First-principles data

- Au₂CaSi₂ in #139, under 6 GPa: LDA near-Fermi-level density of states (DOS, window half-width ≈ 0.2 eV) 0.259 states/eV per atom
- C₅PbSi₅Sn in #156, under 1 GPa: rev-vdW-DF2 volume change -1.382 %
- ordered Ge₁.₅Sn₁.₅N₄ in #5: PBEsol mean atomic volume 13 Å³ per atom
- CaO₂OsTe in #123: PBE magnetic moment per atom 0.0 μB per atom
- Ba₂FeO₆Ti in #123: PBEsol near-Fermi-level density of states (DOS, window half-width ≈ 0.2 eV) 0.170 states/eV per atom, DOS spin polarization near EF -41.11 %, Hill shear modulus 107.3 GPa, Hill-averaged Young's modulus 264.1 GPa, elastic stiffness c11 275.6 GPa, elastic stiffness c12 102.2 GPa
- Ge₃Hf₃Si₅W in #3: PBE near-Fermi-level density of states (DOS, window half-width ≈ 0.4 eV) 0.292 states/eV per atom
- platinum, under 3 GPa: r2SCAN mean atomic volume 15 Å³ per atom; vs experiment: Pt (Fm-3m) at ambient pressure: volume = 15.08 Å³/atom (diffraction)
- silicon(IV) oxide in #20, under biaxial strain of -4.5% in the (100) plane, other dimensions fixed: HSE06 theoretical lowest direct bandgap 7.618 eV; vs experiment: unstrained SiO2 (P42/mnm): optical gap = 8.75 eV (single crystal, 290 K, optical absorption threshold)